{"compound": "RhO2", "space_group": "Pa-3", "method": "MACE-MPA-0 (machine-learned potential)", "cell volume per atom [Å^3/atom]": 10.0}
{"compound": "ordered In0.5Ga0.5Sb", "space_group": "P4/mmm", "method": "SevenNet-0 (machine-learned potential)", "cell volume per atom [Å^3/atom]": 26.9}
{"compound": "Cs2LiFeCl6", "space_group": "Fm-3m", "method": "DFT (PBEsol)", "remark": "not the ground state", "cell volume per atom [Å^3/atom]": 25.0}
{"compound": "NaSO4", "space_group": "P-1", "method": "PET-OMAD-S (machine-learned potential)", "cell volume per atom [Å^3/atom]": 13.1, "measured": "volume 12.66 Å³/atom (150 K, diffraction)"}
{"compound": "Pb3SnTe3S", "space_group": "Cm", "method": "r2SCAN meta-GGA", "cell volume per atom [Å^3/atom]": 32.7}
{"compound": "CsLiCdO2", "space_group": "C2/m", "method": "BLYP", "cell volume per atom [Å^3/atom]": 19.2}
{"compound": "YO2", "space_group": "C2/m", "method": "SevenNet-0 (machine-learned potential)", "cell volume per atom [Å^3/atom]": 13.2, "measured": "YO2 (P21/c): volume 17.16 Å³/atom (diffraction)"}
{"compound": "RbO4I", "space_group": "I41/a", "method": "r2SCAN meta-GGA", "cell volume per atom [Å^3/atom]": 18.9, "measured": "volume 19.04 Å³/atom (diffraction)"}